Within HISS, a (010)-oriented monoclinic ZrNbNiP surface (P21/m, No. 11) (d_slab = 5.3 Å) is found to have a computed VBM–CBM gap of 0.00 eV.
Within PBEsol, orthorhombic PdPt3Cu2Al2 (Fmm2, No. 42) is found to have a computed VBM–CBM gap of 0.00 eV.
a (11-20)-oriented trigonal ordered KPbAs0.5Sb0.5 surface (P3m1, No. 156) (d_slab = 8.8 Å) was studied in HISS, where its computed VBM–CBM gap equals 0.66 eV.
a (001)-oriented orthorhombic ordered HfTa0.5Nb0.5Ge surface (Immm, No. 71) (d_slab = 22.0 Å) was studied in HSE06, where its computed VBM–CBM gap equals 0.00 eV.
A (001) film of Cr2ZrS4 (about 11 Å thick (on the ordered crystal's own axes), with Se for the outermost S) was studied in HSE06, where its computed VBM–CBM gap equals 0.00 eV.
Within AM05, tetragonal RhPt2Ni5 (I4/mmm, No. 139) is found to have a computed VBM–CBM gap of 0.00 eV.
Within PBEsol, tetragonal ordered Fe2CoSn0.5Si0.5 (P-4m2, No. 115) is found to have a computed VBM–CBM gap of 0.00 eV.
Within HSE06, AuCu3-type UPb3 (remark: not the ground state) is found to have a computed VBM–CBM gap of 0.00 eV. Measurements on it find a band gap of 0 eV (a metal, no gap).
triclinic CdVO3 (P-1, No. 2) was studied in TASK (remark: doubtful: the gap is so narrow that the bands may be crossed or inverted), where its computed VBM–CBM gap equals 0.06 eV.
tetragonal Sr2RuCuO6 (I4/m, No. 87) was studied in PBEsol+DMFT, where its computed VBM–CBM gap equals 0.00 eV.
Within HSE06, a (100)-oriented orthorhombic MgHg2S3 surface (Cmc21, No. 36) (d_slab = 18.4 Å) is found to have a computed VBM–CBM gap of 2.08 eV.
A film with its surfaces parallel to the (010) planes of Mg3In2Ga (~14 Å slab cut parallel to the {110} planes of the tetragonal parent structure) was studied in PBEsol, where its computed VBM–CBM gap equals 0.00 eV.
A film with its surfaces parallel to the (110) planes of TiNb (approximately 10 Å thick, with Ga on the outermost Nb sites) was studied in HSE12s, where its computed VBM–CBM gap equals 0.00 eV.
Within HSEsol, trigonal Li2PdBr6 (P-31m, No. 162) is found to have a computed VBM–CBM gap of 2.14 eV.
Within HSE12s, a (10-11)-oriented hexagonal Ca5Pb3 surface (P63/mcm, No. 193) (d_slab = 10.4 Å) (remark: doubtful: the gap is so narrow that the bands may be crossed or inverted) is found to have a computed VBM–CBM gap of 0.12 eV.
Within rVV10, a two-dimensional crystal of monoclinic Hf3Ta2Se10 (C2/m, No. 12) (1 ML) is found to have a computed VBM–CBM gap of 0.00 eV.